(1 1 0)-oriented rutile SnO2 surface, d_slab = 10.1 Å
functional: HSE06@PBE
calculated smallest direct gap: 2.262 eV
experiment: bulk SnO2 (rutile, P42/mnm): band gap = 3.8 eV (powder, UV-vis-NIR diffuse reflectance)

Ge4SSe2Te [Pm], Sb_{Se} (site 2 of 2), 12.5% Sb-doped
functional: rev-vdW-DF2
calculated gap between filled and empty levels: 0.000 eV

Zr2CSn MAX phase [P6_3/mmc], Si_{C}, 1 out of 8
functional: r2SCAN+rVV10
density of states within about 0.4 eV of the Fermi level: 0.380 states/eV per atom

(0 1 0)-oriented ordered Sn0.5Ge0.5N surface [Ima2], d_slab = 3.9 Å
functional: GGA-PBE
ionization potential: 4.95 eV